DFT results

We ran DFT (r2SCAN) on Th4FeC3 in Amm2, no. 38 and found that its cell volume per atom is 19.4 Å³ per atom.
We ran r²SCAN+rVV10 on ZnWS4 in I222, no. 23 and found that its cell volume per atom is 25.0 Å³ per atom.
We ran r²SCAN+rVV10 on K2PrCl5 in Pnma, no. 62 and found that its cell volume per atom is 27.1 Å³ per atom.
When CaCuO2 in C2/m, no. 12 is calculated with r²SCAN+U, the cell volume per atom is 12.1 Å³ per atom.
When Nb4Si3 in P21/c is calculated with DFT (r2SCAN), the cell volume per atom is 15.8 Å³ per atom.
We ran r²SCAN+rVV10 on NiSe4 in P21 and found that its cell volume per atom is 22.0 Å³ per atom.
We ran r²SCAN+rVV10 on CoGaTaS5 in P63mc, no. 186 and found that its cell volume per atom is 18.0 Å³ per atom.
When Cu4IrO4 in I4/mmm is calculated with DFT (r2SCAN), the cell volume per atom is 13.0 Å³ per atom.
We ran r²SCAN+U on bismuth cobaltite (BiCoO3) in Cc, no. 9 and found that its cell volume per atom is 12.2 Å³ per atom.
We ran DFT (r2SCAN) on Cs4(CN)Br3 in R3m, no. 160 and found that its cell volume per atom is 35.8 Å³ per atom.
We ran r²SCAN+U on NiHf2O5 in P21/c, no. 14 and found that its cell volume per atom is 11.0 Å³ per atom.
Experimentally, KCoO2 (P4/nmm) has a volume of 14.36 Å³/atom (diffraction). We ran r²SCAN+U on KCoO2 in Pna21, no. 33 and found that its cell volume per atom is 15.2 Å³ per atom.